the Hubbard-I limit (on PBEsol, with multiplets scaled to measurement) run on RbEuS2 (R-3m) finished: charge transfer energy ΔCT from the occupied bands to the 4f shell = 1.46 eV, lanthanide valence in the Hubbard-I approximation = 3